Relaxed structures from a DFT study of Cr on Si's site in ZrSiO4 (I41/amd)

They can include metastable forms and reference structures, such as a clean host or a free molecule. Learned potentials proposed many of the starting structures, and made any amorphous part.

A periodic cell (CrO64Si15Zr16, charge +2), relaxed in r2SCAN with forces of up to 0.46 eV/Å left:
96
Lattice="6.6226 -6.6226 5.988 6.6226 6.6226 5.988 -6.6226 -6.6226 5.988" pbc="T T T"
O -1.214 -1.652 2.658
O 1.215 -1.648 2.659
Si 0 -1.646 3.74
Zr 3.426 1.656 3.753
O 3.318 -2.877 4.169
O 3.314 -0.43 4.169
O 0.001 -2.857 4.819
O -0.001 -0.386 4.775
Zr 0 -4.968 5.238
Si 3.312 -1.655 5.241
O 2.098 1.655 5.644
O -4.583 -4.968 5.707
O -2.111 -4.966 5.66
O 2.111 -4.968 5.659
O 4.584 -4.965 5.706
O 4.545 1.656 5.672
O 4.539 -1.656 6.311
O 2.088 -1.65 6.31
Si -3.322 -4.968 6.74
Si 3.322 -4.967 6.739
Zr -0.001 -1.667 6.739
Zr 6.623 -1.543 6.727
Si 3.31 1.655 6.735
Zr 6.624 4.854 6.728
O 0.001 -6.186 7.153
O 6.617 -6.222 7.196
O 0.001 -3.749 7.152
O 6.628 -3.708 7.207
O 6.622 0.459 7.161
O 6.623 2.854 7.163
O -3.313 -6.182 7.822
O 3.315 -6.182 7.821
O -3.318 -3.754 7.823
O 3.316 -3.754 7.822
O 3.312 0.438 7.807
O 3.312 2.872 7.807
Zr -3.306 -8.286 8.23
Zr 3.306 -8.286 8.236
Si 0 -4.967 8.212
Cr 6.623 -4.969 8.234
Zr 3.305 -1.65 8.233
Si 6.623 1.656 8.257
O 5.409 -1.659 8.646
O 7.838 -1.657 8.647
O -1.217 -8.279 8.662
O 1.218 -8.278 8.661
O -1.218 -1.658 8.66
O 1.218 -1.657 8.66
O -1.198 -4.967 9.305
O 1.199 -4.968 9.305
O 5.366 -4.969 9.266
O 7.881 -4.979 9.267
O 5.403 1.654 9.315
O 7.842 1.654 9.316
Si 0.001 -8.281 9.733
Zr 3.199 -4.967 9.742
Si 0 -1.655 9.731
Si 6.623 -1.666 9.728
Zr 3.323 1.656 9.729
Zr 9.922 1.656 9.726
O 3.305 -9.501 10.158
O 3.311 -7.052 10.158
O 3.311 -2.881 10.156
O 9.934 -2.882 10.156
O 3.306 -0.434 10.157
O 9.942 -0.433 10.158
O 0 -9.492 10.824
O 0 -7.045 10.796
O 0 -2.889 10.796
O 6.625 -2.93 10.759
O 6.623 -0.457 10.81
O 0 -0.444 10.822
Zr 0.001 -11.591 11.112
Si 3.311 -8.278 11.228
Zr 0.001 -4.965 11.226
Si 3.312 -1.657 11.228
Si 9.935 -1.656 11.228
Zr 6.621 -4.969 11.346
O 4.525 -4.967 11.633
O 2.078 -4.967 11.66
O 2.085 -8.278 12.298
O 4.534 -8.274 12.298
O 2.085 -1.656 12.297
O 4.535 -1.663 12.298
O 8.712 -1.663 12.299
O 11.16 -1.658 12.298
Si 3.313 -4.967 12.723
Zr 6.622 -1.645 12.728
O 6.623 -6.186 13.154
O 6.624 -3.749 13.154
O 3.311 -6.185 13.795
O 3.311 -3.75 13.796
Zr 3.319 -8.271 14.22
Si 6.623 -4.968 14.222
O 5.405 -4.967 15.29
O 7.841 -4.967 15.29

A periodic cell (CrO64Si15Zr16, atomic moments summing to 1.8 μB), relaxed in r2SCAN with forces of up to 0.16 eV/Å left:
96
Lattice="6.6226 -6.6226 5.988 6.6226 6.6226 5.988 -6.6226 -6.6226 5.988" pbc="T T T"
O -1.218 -1.644 2.666
O 1.219 -1.643 2.667
Si 0 -1.652 3.74
Zr 3.339 1.655 3.768
O 3.312 -2.873 4.169
O 3.322 -0.437 4.171
O 0.001 -2.877 4.807
O 0 -0.439 4.821
Zr 0 -4.966 5.238
Si 3.313 -1.656 5.241
O -4.529 -4.968 5.66
O -2.091 -4.967 5.673
O 2.092 -4.968 5.672
O 4.53 -4.966 5.659
O 2.101 1.655 5.702
O 4.543 1.656 5.678
O 2.092 -1.657 6.31
O 4.533 -1.648 6.309
Si -3.316 -4.968 6.74
Si 3.317 -4.967 6.739
Zr -0.001 -1.658 6.729
Zr 6.624 -1.629 6.711
Zr 6.624 4.94 6.713
Si 3.325 1.655 6.756
O 6.621 -6.238 7.048
O 6.625 -3.696 7.049
O 0.001 -6.185 7.156
O 0.001 -3.749 7.155
O 6.622 0.442 7.166
O 6.623 2.87 7.167
O -3.323 -6.186 7.813
O 3.324 -6.185 7.812
O 3.324 -3.75 7.813
O -3.325 -3.75 7.813
O 3.329 0.433 7.822
O 3.329 2.876 7.822
Zr -3.315 -8.277 8.23
Zr 3.317 -8.276 8.236
Si 0 -4.967 8.227
Cr 6.623 -4.968 8.233
Zr 3.314 -1.66 8.232
Si 6.623 1.656 8.242
O -1.221 -8.261 8.646
O 1.222 -8.26 8.645
O -1.222 -1.674 8.645
O 1.222 -1.674 8.645
O 5.405 -1.668 8.655
O 7.841 -1.667 8.655
O -1.215 -4.968 9.301
O 1.216 -4.968 9.301
O 5.403 1.654 9.312
O 7.842 1.655 9.312
O 5.353 -4.967 9.419
O 7.894 -4.971 9.421
Si 0.001 -8.265 9.713
Si 0 -1.67 9.711
Si 6.623 -1.66 9.729
Zr 3.314 1.656 9.74
Zr 9.931 1.656 9.737
Zr 3.286 -4.967 9.758
O 3.311 -9.498 10.157
O 3.303 -7.058 10.159
O 3.304 -2.875 10.158
O 9.941 -2.876 10.158
O 3.313 -0.438 10.157
O 9.934 -0.437 10.158
O 0 -9.489 10.765
O 0 -7.047 10.79
O 0 -2.887 10.791
O 6.624 -2.875 10.807
O 0 -0.447 10.765
O 6.623 -0.436 10.797
Zr 0.001 -11.592 11.193
Si 3.311 -8.278 11.228
Zr 0 -4.966 11.226
Si 3.311 -1.657 11.228
Si 9.935 -1.657 11.228
Zr 6.62 -4.969 11.264
O 2.08 -4.967 11.666
O 4.521 -4.967 11.69
O 2.091 -8.27 12.297
O 4.53 -8.28 12.298
O 2.091 -1.664 12.296
O 4.532 -1.655 12.298
O 8.716 -1.656 12.299
O 11.154 -1.665 12.297
Si 3.298 -4.967 12.744
Zr 6.622 -1.654 12.716
O 6.623 -6.192 13.158
O 6.624 -3.742 13.159
O 3.294 -6.189 13.81
O 3.294 -3.746 13.811
Zr 3.31 -8.281 14.22
Si 6.623 -4.968 14.222
O 5.399 -4.967 15.286
O 7.847 -4.967 15.286

A periodic cell (CrO64Si15Zr16, charge -2, atomic moments summing to 3.4 μB), relaxed in r2SCAN with forces of up to 0.22 eV/Å left:
96
Lattice="6.6226 -6.6226 5.988 6.6226 6.6226 5.988 -6.6226 -6.6226 5.988" pbc="T T T"
O -1.237 -1.644 2.694
O 1.206 -1.604 2.655
Si 0 -1.641 3.737
Zr 3.257 1.675 3.798
O 3.294 -2.858 4.158
O 3.308 -0.434 4.179
O 0.007 -2.884 4.793
O 0.066 -0.469 4.855
Zr 0 -4.967 5.238
Si 3.315 -1.653 5.241
O -4.498 -5.033 5.625
O 4.499 -4.901 5.624
O -2.083 -4.975 5.688
O 2.084 -4.961 5.687
O 4.549 1.656 5.691
O 2.105 1.62 5.789
O 2.108 -1.675 6.321
O 4.536 -1.66 6.301
Si -3.326 -4.967 6.743
Si 3.327 -4.968 6.742
Zr 0.012 -1.657 6.721
Zr 6.643 -1.712 6.681
Zr 6.604 5.021 6.683
Si 3.353 1.643 6.786
O 6.396 -6.267 6.894
O 6.849 -3.669 6.896
O -0.004 -6.181 7.148
O 0.006 -3.753 7.148
O 6.635 0.432 7.172
O 6.611 2.878 7.173
O -3.364 -6.173 7.826
O 3.323 -6.204 7.785
O 3.363 -3.763 7.826
O -3.323 -3.73 7.786
O 3.377 0.415 7.844
O 3.349 2.87 7.847
Zr -3.335 -8.257 8.231
Zr 3.318 -8.274 8.236
Si 0 -4.967 8.236
Cr 6.622 -4.969 8.234
Zr 3.335 -1.68 8.232
Si 6.623 1.655 8.233
O -1.239 -8.213 8.624
O 1.216 -8.24 8.62
O -1.215 -1.694 8.621
O 1.24 -1.722 8.623
O 5.418 -1.708 8.642
O 7.86 -1.668 8.682
O -1.224 -4.956 9.294
O 1.225 -4.979 9.294
O 5.408 1.65 9.319
O 7.837 1.659 9.32
O 5.324 -5.195 9.573
O 7.922 -4.741 9.573
Si -0.011 -8.237 9.682
Si 0.012 -1.698 9.681
Si 6.624 -1.671 9.726
Zr 3.314 1.643 9.747
Zr 9.931 1.668 9.746
Zr 3.368 -4.987 9.787
O 9.976 -2.851 10.149
O 3.331 -0.453 10.146
O 3.302 -9.513 10.175
O 3.269 -7.082 10.15
O 3.316 -2.878 10.165
O 9.944 -0.421 10.175
O -0.034 -9.485 10.678
O 0.036 -0.451 10.679
O 0.001 -7.041 10.777
O -0.001 -2.893 10.777
O 6.558 -2.844 10.843
O 6.617 -0.428 10.781
Zr 0.001 -11.59 11.217
Si 3.315 -8.282 11.228
Zr 0 -4.966 11.226
Zr 6.621 -4.969 11.241
Si 3.309 -1.659 11.228
Si 9.931 -1.652 11.228
O 2.074 -4.968 11.679
O 4.517 -4.931 11.777
O 4.547 -8.269 12.281
O 2.116 -8.238 12.306
O 2.088 -1.652 12.289
O 8.7 -1.666 12.282
O 11.13 -1.699 12.306
O 4.515 -1.637 12.309
Zr 6.609 -1.654 12.708
Si 3.27 -4.956 12.774
O 6.625 -6.205 13.176
O 6.622 -3.729 13.176
O 3.273 -6.183 13.834
O 3.245 -3.728 13.833
Zr 3.308 -8.282 14.22
Si 6.623 -4.967 14.222
O 5.385 -4.966 15.269
O 7.861 -4.969 15.268

A periodic cell (CrO64Si15Zr16, charge -1, atomic moments summing to 2.6 μB), relaxed in r2SCAN with forces of up to 0.30 eV/Å left:
96
Lattice="6.6226 -6.6226 5.988 6.6226 6.6226 5.988 -6.6226 -6.6226 5.988" pbc="T T T"
O -1.216 -1.62 2.665
O 1.217 -1.62 2.666
Si 0 -1.643 3.738
Zr 3.289 1.655 3.793
O 3.307 -2.87 4.168
O 3.322 -0.439 4.173
O 0.001 -2.881 4.794
O 0 -0.458 4.846
Zr 0 -4.968 5.238
Si 3.313 -1.655 5.241
O -4.509 -4.968 5.633
O 4.51 -4.967 5.633
O -2.086 -4.968 5.686
O 2.087 -4.968 5.685
O 4.549 1.655 5.684
O 2.108 1.656 5.761
O 2.096 -1.661 6.311
O 4.531 -1.646 6.306
Si -3.325 -4.968 6.742
Si 3.326 -4.967 6.741
Zr 0 -1.659 6.723
Zr 6.623 -1.681 6.687
Zr 6.624 4.989 6.688
Si 3.347 1.655 6.776
O 6.623 -6.234 6.929
O 6.625 -3.702 6.931
O 0.001 -6.183 7.15
O 0.001 -3.751 7.15
O 6.623 0.433 7.172
O 6.623 2.877 7.173
O -3.347 -6.185 7.814
O 3.348 -6.184 7.814
O -3.348 -3.751 7.814
O 3.347 -3.752 7.814
O 3.357 0.429 7.837
O 3.358 2.881 7.837
Zr -3.321 -8.271 8.231
Zr 3.322 -8.27 8.235
Si 0 -4.967 8.231
Cr 6.622 -4.969 8.234
Zr 3.321 -1.666 8.233
Si 6.623 1.655 8.238
O -1.226 -8.232 8.631
O 1.226 -8.232 8.63
O -1.226 -1.703 8.63
O 1.227 -1.702 8.63
O 5.407 -1.692 8.654
O 7.84 -1.692 8.654
O -1.223 -4.968 9.295
O 1.224 -4.967 9.295
O 5.406 1.654 9.318
O 7.839 1.655 9.318
O 5.357 -4.967 9.538
O 7.889 -4.969 9.538
Si 0.001 -8.242 9.692
Si 0 -1.692 9.691
Si 6.623 -1.67 9.727
Zr 3.315 1.656 9.746
Zr 9.93 1.655 9.744
Zr 3.336 -4.967 9.782
O 3.317 -9.494 10.156
O 3.302 -7.06 10.162
O 3.302 -2.874 10.161
O 9.943 -2.874 10.161
O 3.318 -0.441 10.156
O 9.929 -0.441 10.157
O 0 -9.482 10.706
O 0.001 -0.453 10.706
O 0 -7.04 10.784
O 0 -2.893 10.784
O 6.624 -2.855 10.834
O 6.623 -0.431 10.783
Zr 0.001 -11.59 11.189
Si 3.311 -8.278 11.228
Zr 0 -4.966 11.227
Si 3.311 -1.657 11.228
Si 9.935 -1.657 11.228
Zr 6.621 -4.969 11.268
O 2.073 -4.967 11.672
O 4.515 -4.967 11.75
O 2.093 -8.269 12.294
O 4.527 -8.285 12.299
O 2.093 -1.666 12.293
O 4.528 -1.651 12.299
O 8.72 -1.651 12.3
O 11.153 -1.666 12.294
Zr 6.622 -1.652 12.709
Si 3.275 -4.967 12.764
O 6.624 -6.203 13.174
O 6.624 -3.731 13.174
O 3.264 -6.194 13.825
O 3.265 -3.742 13.826
Zr 3.303 -8.287 14.22
Si 6.623 -4.967 14.222
O 5.388 -4.967 15.271
O 7.858 -4.967 15.27

A periodic cell (CrO64Si15Zr16, charge +1, atomic moments summing to 0.9 μB), relaxed in r2SCAN with forces of up to 0.13 eV/Å left:
96
Lattice="6.6226 -6.6226 5.988 6.6226 6.6226 5.988 -6.6226 -6.6226 5.988" pbc="T T T"
O -1.217 -1.646 2.661
O 1.218 -1.644 2.662
Si 0 -1.647 3.738
Zr 3.387 1.658 3.752
O 3.315 -2.875 4.166
O 3.317 -0.428 4.169
O 0.001 -2.866 4.811
O -0.004 -0.411 4.798
Zr 0.001 -4.966 5.238
Si 3.312 -1.653 5.237
O -4.551 -4.964 5.678
O -2.097 -4.963 5.662
O 2.098 -4.965 5.662
O 4.552 -4.966 5.678
O 2.101 1.658 5.665
O 4.544 1.659 5.672
O 4.535 -1.652 6.309
O 2.09 -1.648 6.308
Si -3.314 -4.965 6.737
Si 3.316 -4.965 6.737
Zr 0 -1.662 6.732
Zr 6.623 -1.581 6.724
Si 3.316 1.658 6.742
Zr 6.623 4.899 6.722
O 6.631 -6.224 7.122
O 6.613 -3.705 7.125
O 0.001 -6.186 7.153
O 0.001 -3.745 7.153
O 6.623 0.452 7.161
O 6.625 2.865 7.163
O -3.311 -6.183 7.812
O 3.316 -6.183 7.814
O -3.317 -3.748 7.815
O 3.315 -3.747 7.814
O 3.318 0.438 7.811
O 3.318 2.878 7.812
Zr -3.307 -8.277 8.234
Zr 3.309 -8.278 8.231
Si 0.001 -4.965 8.215
Cr 6.624 -4.966 8.237
Zr 3.31 -1.652 8.232
Si 6.624 1.658 8.247
O 5.405 -1.662 8.65
O 7.841 -1.66 8.649
O -1.219 -8.271 8.652
O 1.22 -8.27 8.652
O -1.219 -1.661 8.652
O 1.22 -1.66 8.652
O -1.204 -4.964 9.303
O 1.205 -4.965 9.303
O 5.356 -4.952 9.333
O 7.891 -4.984 9.332
O 5.404 1.657 9.311
O 7.843 1.657 9.311
Si 0.001 -8.272 9.722
Zr 3.236 -4.965 9.739
Si 0 -1.659 9.723
Si 6.623 -1.66 9.726
Zr 3.319 1.658 9.732
Zr 9.929 1.657 9.733
O 3.309 -9.496 10.154
O 3.31 -7.051 10.156
O 3.307 -2.878 10.156
O 9.937 -2.879 10.156
O 3.309 -0.433 10.155
O 9.938 -0.434 10.154
O 0.001 -9.487 10.799
O 0 -7.044 10.792
O 0.001 -2.886 10.792
O 6.627 -2.899 10.782
O 0 -0.443 10.798
O 6.622 -0.443 10.802
Zr 0 -11.588 11.173
Si 3.312 -8.276 11.226
Zr 0.001 -4.966 11.228
Si 3.312 -1.654 11.226
Si 9.935 -1.654 11.226
Zr 6.625 -4.965 11.285
O 2.081 -4.965 11.66
O 4.525 -4.965 11.653
O 2.088 -8.274 12.296
O 4.532 -8.273 12.297
O 2.089 -1.656 12.297
O 4.534 -1.661 12.296
O 8.714 -1.659 12.297
O 11.159 -1.656 12.296
Si 3.309 -4.965 12.73
Zr 6.625 -1.648 12.72
O 6.623 -6.185 13.151
O 6.624 -3.746 13.151
O 3.306 -6.185 13.799
O 3.306 -3.745 13.8
Zr 3.313 -8.276 14.22
Si 6.624 -4.965 14.222
O 5.404 -4.965 15.29
O 7.843 -4.965 15.291

A periodic cell (CrO168Si41Zr42, charge +2), relaxed in r2SCAN:
252
Lattice="-13.2452 0 5.988 -6.6226 -13.2452 0 3.3113 3.3113 14.9701" pbc="T T T"
O -4.542 -8.276 0.324
Si -3.31 -4.967 0.746
O -6.63 -12.855 1.216
O -6.625 -10.322 1.219
O -9.933 -12.802 1.833
O -3.316 -6.186 1.819
O -3.303 -3.748 1.821
Cr -6.626 -11.589 2.244
Zr -3.32 -1.665 2.248
Si -6.621 -4.923 2.256
O -7.838 -8.28 2.658
O -5.41 -8.279 2.658
O -1.212 -1.653 2.661
O -5.403 -1.641 2.676
O -12.075 -11.589 3.322
O -7.891 -11.589 3.272
O -7.841 -4.956 3.322
O -5.402 -4.954 3.321
Si -6.624 -8.289 3.741
Zr -9.934 -4.966 3.744
Zr -3.31 -4.966 3.746
Si -6.625 -1.652 3.747
Zr -10.07 -11.589 3.752
O -9.935 -9.508 4.166
O -9.931 -7.067 4.162
O -3.318 -7.065 4.16
O -9.933 -2.873 4.169
O -3.304 -2.867 4.163
O -3.31 -0.425 4.168
O -6.623 -9.552 4.773
O -13.256 -9.517 4.814
O -13.249 -7.081 4.813
O -6.624 -7.081 4.822
O -6.622 -2.873 4.818
O -6.63 -0.432 4.82
O 0.002 -0.383 4.776
Si -9.933 -8.283 5.239
Zr -13.244 -5.012 5.223
Zr -6.623 -4.965 5.24
Si -9.936 -1.654 5.241
Si -3.307 -1.651 5.24
Zr -13.287 -11.599 5.258
Zr -6.621 -11.591 5.358
O -8.724 -11.588 5.639
O -17.844 -11.59 5.705
O -15.378 -11.592 5.662
O -11.172 -11.59 5.668
O -11.157 -4.976 5.663
O -8.715 -4.973 5.662
O -4.531 -4.966 5.66
O -2.091 -4.962 5.659
O -15.346 -8.291 6.315
O -11.153 -8.287 6.31
O -8.706 -8.291 6.304
O -4.541 -8.291 6.301
O -11.161 -1.658 6.314
O -8.719 -1.651 6.318
O -4.527 -1.653 6.311
O -2.08 -1.644 6.306
Si -16.586 -11.592 6.743
Si -9.936 -11.59 6.733
Zr -13.246 -8.295 6.736
Zr -6.625 -8.259 6.747
Si -9.935 -4.974 6.734
Si -3.311 -4.963 6.733
Zr -13.241 -1.794 6.73
Zr -6.619 -1.665 6.738
O -13.247 -10.381 7.161
O -6.615 -10.379 7.175
O -13.247 -6.216 7.16
O -6.62 -6.187 7.161
O -13.244 -3.796 7.161
O -6.623 -3.751 7.159
O -6.624 0.43 7.162
O 0.008 0.445 7.175
O -16.571 -10.377 7.822
O -9.921 -10.37 7.801
O -9.932 -6.192 7.808
O -3.314 -6.185 7.802
O -9.94 -3.752 7.806
O -3.309 -3.744 7.806
O -9.946 0.439 7.822
O -3.298 0.436 7.799
Si -13.206 -11.598 8.231
Zr -16.548 -8.268 8.232
Zr -9.937 -8.278 8.233
Zr -3.31 -8.276 8.215
Si -13.244 -5.013 8.244
Si -6.622 -4.966 8.236
Zr -9.921 -1.67 8.235
Zr -3.309 -1.654 8.233
Si 0.013 1.655 8.268
O -12.03 -1.653 8.648
O -14.465 -8.294 8.661
O -12.027 -8.291 8.656
O -7.841 -8.279 8.653
O -5.405 -8.278 8.653
O -7.839 -1.654 8.661
O -5.4 -1.655 8.656
O -1.214 -1.654 8.656
O -18.606 -11.593 9.262
O -14.422 -11.593 9.312
O -11.998 -11.593 9.305
O -14.465 -4.98 9.308
O -12.025 -4.981 9.309
O -7.842 -4.967 9.305
O -5.403 -4.966 9.307
O -1.211 1.655 9.319
O 1.236 1.655 9.321
Zr -16.423 -11.592 9.743
Si -13.243 -8.287 9.732
Si -6.623 -8.278 9.729
Zr -9.93 -4.97 9.732
Zr -3.312 -4.957 9.726
Si -6.617 -1.653 9.733
Si 0.003 -1.655 9.734
Si -13.243 -1.646 9.732
Zr -3.295 1.658 9.73
O -3.317 -7.053 10.137
O -3.304 -0.43 10.15
O -16.558 -9.509 10.153
O -9.93 -9.497 10.153
O -9.936 -7.059 10.152
O -9.938 -2.87 10.151
O -3.31 -2.87 10.156
O -9.931 -0.429 10.156
O -13.24 -9.506 10.806
O -6.621 -9.497 10.805
O -13.245 -7.064 10.802
O -6.624 -7.06 10.804
O -13.243 -2.855 10.811
O -6.618 -2.872 10.806
O -6.616 -0.431 10.803
O 0.008 -0.435 10.806
Si -16.56 -8.282 11.223
Si -9.938 -8.277 11.224
Si -3.321 -8.278 11.187
Zr -13.243 -4.973 11.228
Zr -6.623 -4.962 11.227
Si -9.934 -1.654 11.228
Si -3.308 -1.647 11.224
Zr -6.578 1.654 11.248
Zr 0.012 1.653 11.243
O -17.762 -11.593 11.63
O -15.316 -11.593 11.655
O -11.153 -4.963 11.65
O -8.712 -4.967 11.65
O -4.532 -4.968 11.656
O -2.093 -4.969 11.656
O -4.509 1.666 11.655
O -2.074 1.67 11.657
O 2.101 1.659 11.663
O -15.342 -8.281 12.295
O -11.153 -8.277 12.302
O -8.716 -8.275 12.298
O -4.53 -8.279 12.282
O -8.714 -1.654 12.3
O -11.16 -1.644 12.294
O -4.527 -1.639 12.3
O -2.089 -1.641 12.299
Zr -13.246 -8.278 12.723
Zr -6.648 -8.275 12.712
Si -9.932 -4.963 12.721
Si -3.313 -4.958 12.725
Zr -13.242 -1.678 12.738
Zr -6.621 -1.657 12.725
Zr 0.002 -1.658 12.725
Si -9.924 1.653 12.721
Si -3.291 1.676 12.727
O -13.248 -6.186 13.144
O -13.246 -3.749 13.149
O -6.619 -3.749 13.149
O -13.233 -10.371 13.152
O -6.603 -10.36 13.16
O -6.611 -6.194 13.155
O -6.607 0.437 13.151
O 0.008 0.44 13.154
O -16.557 -10.372 13.787
O -9.92 -10.353 13.801
O -9.93 -6.182 13.796
O -3.314 -6.174 13.816
O -9.934 -3.744 13.794
O -3.31 -3.727 13.793
O -9.933 0.434 13.792
O -3.299 0.457 13.799
Zr -3.323 -8.277 14.101
Zr -9.94 -8.267 14.219
Si -13.247 -4.971 14.222
Si -6.62 -4.968 14.22
Zr -9.928 -1.659 14.22
Zr -3.309 -1.611 14.204
Si -6.613 1.656 14.226
Si 0.009 1.659 14.226
O -14.469 -8.28 14.639
O -12.028 -8.274 14.646
O -7.823 -8.275 14.639
O -12.024 -1.656 14.645
O -7.837 -1.653 14.644
O -1.22 -1.65 14.645
O -5.395 -1.65 14.647
O -5.354 -8.276 14.687
O -14.467 -4.967 15.294
O -12.028 -4.968 15.293
O -7.836 -4.969 15.297
O -5.394 -4.966 15.293
O -7.836 1.653 15.295
O -5.396 1.66 15.3
O -1.208 1.666 15.302
O 1.234 1.655 15.298
Si -13.251 -8.278 15.714
Si -6.617 -8.276 15.72
Zr -9.938 -4.961 15.713
Zr -3.313 -4.829 15.708
Si -6.617 -1.651 15.717
Zr -9.918 1.647 15.719
Zr -3.309 1.674 15.721
O -16.559 -9.504 16.126
O -9.945 -9.489 16.142
O -9.946 -7.053 16.141
O -9.932 -2.878 16.139
O -3.31 -2.828 16.142
O -9.93 -0.439 16.145
O -3.308 -0.406 16.145
O -13.255 -9.496 16.792
O -13.258 -7.061 16.791
O -6.624 -7.063 16.803
O -13.247 -2.875 16.794
O -6.613 -2.873 16.789
O -6.622 -0.435 16.794
Si -9.976 -8.271 17.205
Zr -13.248 -4.965 17.213
Zr -6.636 -4.954 17.214
Si -9.932 -1.661 17.213
Zr -6.616 1.654 17.218
O -11.16 -4.979 17.638
O -8.718 -4.981 17.64
O -8.708 1.658 17.648
O -4.531 1.666 17.645
O -15.357 -8.279 18.27
O -11.182 -8.278 18.289
O -11.15 -1.667 18.288
O -8.713 -1.67 18.288
Zr -13.251 -8.279 18.698
Si -9.941 -4.987 18.708
Si -9.925 1.647 18.719
O -13.266 -6.198 19.143
O -13.247 -3.751 19.137
O -6.639 2.885 19.146
O -9.927 0.415 19.785
O -9.93 2.864 19.808
Si -13.252 -4.971 20.208
O -12.021 -1.661 20.634
